Calculated properties

ordered Mg0.4Cd0.6Te (Cm, No. 8), point defect Mn_Cd (site 1 of 3), sublattice concentration 1/9; HSE; calculated maximum bandgap in the neighbourhood of the Fermi energy 2.121 eV; calculated energy separation between the highest filled and lowest empty states 2.121 eV; total magnetization of the cell 5 μ_B; maximum atom-resolved spin moment 4.494 μ_B [observed: Mg0.4Cd0.6Te (alloy, F-43m): band gap 2.35 eV (film, 5 K)]
RuB2 (Pmmn, No. 59); rSCAN; density of electronic states g(E) within roughly 0.4 eV on either side of the Fermi level 0.232 states/eV per atom
OsO2Cl2, point defect F_Cl in a sheet, sublattice concentration 1/8; r²SCAN; spin polarisation near the Fermi level -13.77 %
Cu4Al (0001) surface (P-3m1, No. 164), film thickness 20.3 Å; r²SCAN; density of electronic states g(E) within roughly 0.2 eV on either side of the Fermi level 0.352 states/eV per atom
antifluorite Li2O, point defect Mo_Li, sublattice concentration 1/32; r²SCAN; total magnetization of the cell 5 μ_B
ordered Hf0.8Ti0.2Zn (1 1 0) surface (P4/mmm, No. 123), film thickness 9.1 Å; r²SCAN; surface energy 1.96 J m⁻²
ZrNbGe2Sb2 (P4mm), neutral Zr vacancy, 24-atom cell, from the pure elements; PET-OMat-S (machine-learned potential); E_form 3.79 eV
Ca3Pt2Rh2Ge4 (C2/m, No. 12), point defect In_Ge (3-fold site), sublattice concentration 1/12; r2SCAN+SOC (remark: doubtful: it includes the strain energy of another functional's geometry); substitution energy E_sub 0.68 eV